When Bi₆Ba₅O₁₈ (No. 160) is calculated with DFT (r2SCAN), the E_form is -1.8 eV/atom.
When LuCdF5 (R-3) is calculated with PBE0, the E_form is -3.4 eV/atom.
We ran r2SCANh on baddeleyite-type TiO2 (P21/c) and found that its E_form is -3.3 eV/atom. Measurements on TiO2 (phase not stated) find a formation enthalpy of -944 kJ/mol (298 K).
We ran DFT (r2SCAN) on Al₃Zr₅ (No. 140) and found that its E_form is -0.4 eV/atom. In experiments on it, the formation enthalpy is -0.4975 eV/atom (Knudsen effusion).
When LLF (LiLuF₄) (No. 125) is calculated with DFT (r2SCAN), the E_form is -4.0 eV/atom.
When BaGeAs₂O₆ (No. 164) is calculated with hybrid DFT (HSE06), the E_form is -1.7 eV/atom.
When ScNi₂BiO₆ (No. 146) is calculated with r2SCAN+U, the E_form is -1.8 eV/atom.
We ran hybrid DFT (HSE06) on Cu6HfWTe8 (F-43m) and found that its E_form is -0.4 eV/atom.
When NbZrN₂ (No. 166) is calculated with DFT (r2SCAN), the E_form is -1.5 eV/atom.
We ran r2SCAN+U on BaCuAs2O7 (P21/c) and found that its E_form is -1.8 eV/atom.
When InK₃P₂ (No. 72) is calculated with r2SCAN+rVV10, the E_form is -0.5 eV/atom.
When Bi₂ZnK₄ (No. 166) is calculated with HSE06+D3, the E_form is -0.4 eV/atom.
When RuNOF₃ (No. 41) is calculated with optB86b-vdW, the E_form is -1.3 eV/atom.
When Bi₄BaTlRb₂O₁₂ (No. 123) is calculated with r2SCAN+rVV10, the E_form is -1.4 eV/atom.
When LuAG (LuAG) is calculated with PBE0, the E_form is -3.4 eV/atom.
We ran DFT (r2SCAN) on Cd4Si2O7F2 (P21/c) and found that its E_form is -2.3 eV/atom.
When wulfenite (PbMoO4) (I41/a) is calculated with DFT (r2SCAN), the E_form is -2.0 eV/atom. As measured, it has a formation enthalpy of -1052 kJ/mol (solution calorimetry).
When PbSr₄O₅ (No. 12) is calculated with DFT (r2SCAN), the E_form is -2.6 eV/atom.
We ran DFT (r2SCAN) on KNa₉C₄N₁₄ (No. 123) and found that its E_form is -0.4 eV/atom.
We ran DFT (r2SCAN) on Al₅As₂ (No. 115) and found that its E_form is -0.2 eV/atom.
When LiThSbO (P4/nmm) is calculated with DFT (r2SCAN), the E_form is -2.2 eV/atom.
We ran DFT (r2SCAN) on MnCr₂C₃ (No. 189) (ISPIN = 1) and found that its E_form is 0.1 eV/atom.
We ran DFT (r2SCAN) on SnTiHf₂C₂ (No. 194) and found that its E_form is -0.9 eV/atom.
When Ga₂AgSi₂AsP₄ (No. 4) is calculated with DFT (r2SCAN), the E_form is -0.3 eV/atom.
When ZnAs₆ (No. 8) is calculated with hybrid DFT (HSE06), the E_form is 0.0 eV/atom.
We ran r2SCAN+rVV10 on Sc3Se4 (Cmmm) and found that its E_form is -2.0 eV/atom.
When NiMgLi₃O₂F₃ (No. 10) is calculated with DFT (r2SCAN), the E_form is -2.7 eV/atom.
We ran DFT (r2SCAN) on Ta3Re (P4/mmm) and found that its E_form is -0.3 eV/atom.
When C₅H₈ON₂F₄ (No. 15) is calculated with HSE06+D3, the E_form is -0.2 eV/atom.
We ran DFT (r2SCAN) on MgGe₂O₅ (No. 62) and found that its E_form is -2.1 eV/atom.
When Ac3Cu3Bi4 (I-43d) is calculated with DFT (r2SCAN), the E_form is -0.7 eV/atom.
We ran r2SCAN+U on V₃NbO₆ (No. 146) and found that its E_form is -2.6 eV/atom.